Calculated properties

YZnNS (R3̄m, #166) | HSE06+D3(BJ) | theoretical VBM–CBM gap 1.94 eV
Na2YBiO4 (P2/m) | GW (G0W0 from LDA) | theoretical VBM–CBM gap 3.47 eV
ordered Mg₀.₅Zn₀.₅O (P6₃mc, #186), P = 1.5 GPa | PBEsol+D3 | theoretical VBM–CBM gap 1.64 eV [experiment: Mg0.5Zn0.5O (alloy): band gap 4.5 eV (film)]
tetracyanoethylene (P2₁/c, #14), P = 2 GPa | MS0 | theoretical VBM–CBM gap 2.17 eV
CuCdAlS₃ (Cm, #8) | r²SCAN-L | theoretical VBM–CBM gap 0.87 eV
InGaAl₂N₄ (R3m, #160) | MS0 | theoretical VBM–CBM gap 1.30 eV
Ag₂Ga₂S₃Te (C2, #5), biaxial ε∥ = +1.5%, (001) plane | DD-RSH-CAM | theoretical VBM–CBM gap 2.18 eV
Zr2AgIn (Cmmm), on the lattice of Zr2ZnIn | HSE06 | theoretical VBM–CBM gap 0.00 eV
chalcopyrite CdSnAs2 (I-42d) | HSE06 | theoretical VBM–CBM gap 0.22 eV [experiment: band gap 0.23 eV (chalcopyrite, infrared absorption)]
AgAlSnS₄ (I4̄, #82), biaxial ε∥ = +0.8%, (001) plane | B1WC | theoretical VBM–CBM gap 2.65 eV
Li₂YAlO₄ (I4̄2m, #121), in the Li₂LaAlO₄ lattice | HSE06 | theoretical VBM–CBM gap 6.19 eV
BaTa2O6 (P-31m), -3% biaxial strain in the (11-20) plane | HSE06 | theoretical VBM–CBM gap 5.86 eV [experiment: unstrained BaTa2O6 (orthorhombic): band gap 4.1 eV]
ZrTiZn₂Cu₂In₂ (P4̄m2, #115) | r²SCAN+SOC | theoretical VBM–CBM gap 0.00 eV
AlNbO4 (I41md) | HSE12s | theoretical VBM–CBM gap 4.06 eV
1T-hafnium ditelluride, P = 1 GPa | r²SCAN+D3(BJ) | theoretical VBM–CBM gap 0.00 eV
MgHf₃N (Pm3̄m, #221) | HSE06 | theoretical VBM–CBM gap 0.00 eV
ordered GaAs₀.₅Sb₀.₅ (P3m1, #156), +2.4% uniaxial strain parallel to [112̄0] | HISS | theoretical VBM–CBM gap 0.37 eV [experiment: unstrained GaAs0.5Sb0.5 (alloy, F-43m): band gap 0.81 eV]
NaLi₂Sb (Fm3̄m, #225) | PBE0-1/3 | theoretical VBM–CBM gap 2.20 eV
In₂SSe₂ (Imm2, #44) | PBEsol (remark: doubtful: two programs disagree under PBEsol) | theoretical VBM–CBM gap 0.67 eV
BaPt₄Ga (F4̄3m, #216) | HSE12s+SOC | theoretical VBM–CBM gap 0.00 eV
BaSr₅SSe₃Te₂ (Cm, #8), uniaxially strained by -2.4% along [100], zero transverse strain | HSE06 | theoretical VBM–CBM gap 2.56 eV
Ba2Al3Si (P-6m2), on the lattice of Ba2Ga3Si | PBEsol | theoretical VBM–CBM gap 0.00 eV
ZrNbCN (P4/mmm, #123) | r²SCAN | theoretical VBM–CBM gap 0.00 eV
bismuth tungstate (Aea2, #41), -0.75% uniaxial strain parallel to [010] | CAM-B3LYP | theoretical VBM–CBM gap 6.24 eV
Ca₃YAl₈ (P3m1, #156) | OFR2 | theoretical VBM–CBM gap 0.00 eV
Cu₂CdSiS₂Te₂ (C2, #5), uniaxially strained by +2% along [001], zero transverse strain | BEEF-vdW | theoretical VBM–CBM gap 0.47 eV
lanthanum orthoantimonate (C2/c, #15), in the LaBiO₄ lattice | TM | theoretical VBM–CBM gap 2.07 eV
Li2HfI6 (R-3) | DD-r²SCANH | theoretical VBM–CBM gap 3.79 eV
InAl₃AsSb₃ (P3m1, #156) | HSE12 | theoretical VBM–CBM gap 0.50 eV
Al₄BAs₄Sb (R3m, #160), in the Ga₄BAs₄Sb lattice | HSE06 | theoretical VBM–CBM gap 0.00 eV
cadmium nitride (P3̄m1, #164) | HSE06 | theoretical VBM–CBM gap 0.00 eV
Cs4SnPbSb4 (I222) | LDA | theoretical VBM–CBM gap 0.23 eV